DFT (LDA) predicts that MnCo6 in Cmcm (remark: doubtful) has a N(E) within ~0.4 eV of E<sub>F</sub> of 1.487 states/eV per atom, a degree of spin polarisation around E<sub>F</sub> of -17.58 % and a maximum atom-resolved spin moment of 1.192 μB.
PET-OMAD-S (machine-learned potential) gives rhombohedral SnGeSSe in R3m a volume per atom of 22.8 Å³ per atom.
PBE+D3(BJ) gives monoclinic Cd<sub>3</sub>Ga<sub>2</sub>SnO<sub>8</sub> in Cm an electron band mass of 0.13 m0.
PET-MAD-S 1.6+D3(BJ) (machine-learned potential) gives PbMg3S4 in R3m (at 6 GPa) a volume per atom of 22.6 Å³ per atom.
DFT-PBE gives CsCl-type NiTi a volume per atom of 13.7 Å³ per atom. Experimentally, NiTi (P21/m) has a volume of 13.70 Å³/atom (diffraction).
Stillinger-Weber (force field) gives a sheet of Mo2SSe3 (-1.6% biaxial strain in its plane) a strain energy E<sub>s</sub> of 6.708 meV atom⁻¹ and an avg. in-plane σ<sub>2D</sub> (tension > 0) of -2.262 N/m.
DFT-PBEsol gives monoclinic Ni<sub>3</sub>PtSi<sub>4</sub> in Pm (-1.2% uniaxial deformation along [001]) a N(E) within ~0.2 eV of E<sub>F</sub> of 0.263 states/eV per atom, a strain energy E<sub>s</sub> of 0.843 meV atom⁻¹ and a uniaxial stress (tension positive) of -1.943 GPa.
GFN1-xTB (tight binding) predicts that monoclinic ordered Ge<sub>0.25</sub>Si<sub>0.75</sub> in P2/m (+1% strain along the [100] axis, no transverse cell relaxation) (remark: without LO-TO splitting) has a highest-frequency Γ mode without LO–TO splitting of 437 cm⁻¹. In the lab, Ge0.25Si0.75 (diamond-type random alloy, Fd-3m) shows a highest zone-centre phonon of 502 cm⁻¹ (film, 300 K, Raman scattering).
DFT-PBEsol gives tetragonal CuS in P4<sub>2</sub>/mmc a formation energy of -0.08 eV atom⁻¹. Experimentally, CuS (covellite, P63/mmc) has a formation enthalpy of -53.1 kJ/mol (298.15 K).
DFT-r2SCAN predicts that C36 Laves phase NbCo<sub>2</sub> (+1.6% uniaxial deformation along [1-100]) has a volume per atom of 12.5 Å³ per atom. Experimentally, unstrained NbCo2 (Fd-3m) has a volume of 12.95 Å³/atom (diffraction).
HSE06@PBE gives hexagonal GaP in P6<sub>3</sub>mc (in the unit cell of GaAs) a computed band gap of 1.66 eV. As measured, GaP (P63mc) has a band gap of 2.19 eV (nanostructure, film, 10 K, photoluminescence excitation).
DFT-PBE predicts that rhombohedral Er<sub>2</sub>Mn<sub>13</sub>Fe<sub>4</sub> in R3m (remark: 4f levels left out) has a computed lowest unoccupied minus highest occupied band energy on the Brillouin-zone sampling grid (can exceed the band gap, 0 if smaller than 0.1 eV) of 0.00 eV.
PET-OMat-S (machine-learned potential) predicts that AsNbO4 in Cmmm has an isotropic shear modulus μ (Hill approximation) of 53.90 GPa, a VRH Young's modulus of 143.8 GPa, an isotropic Poisson ratio (VRH) of 0.334, a longitudinal sound speed in the polycrystalline material of 6.495 km/s, a polycrystalline transverse sound velocity of 3.241 km/s and a Debye temperature Θ<sub>D</sub> from the average sound velocity of 466.4 K.
DFT (LDA) gives cubic Li<sub>6</sub>MgCl<sub>8</sub> in Fm-3m a formation energy of -2.04 eV atom⁻¹.
DFT-PBE gives trigonal TaZrCN in P3m1 (-2.4% uniaxial deformation along [1-100]) a N(E) within ~0.2 eV of E<sub>F</sub> of 0.712 states/eV per atom, a Fermi-surface average of v<sub>F</sub> of 3.006 10⁵ m/s, a strain energy E<sub>s</sub> of 8.515 meV atom⁻¹ and a uniaxial stress (tension positive) of -9.847 GPa.
PET-MAD-S 1.6 (machine-learned potential) predicts that orthorhombic In<sub>2</sub>Ga<sub>2</sub>PBi<sub>3</sub> in Pmm2 has a formation energy of -0.09 eV atom⁻¹.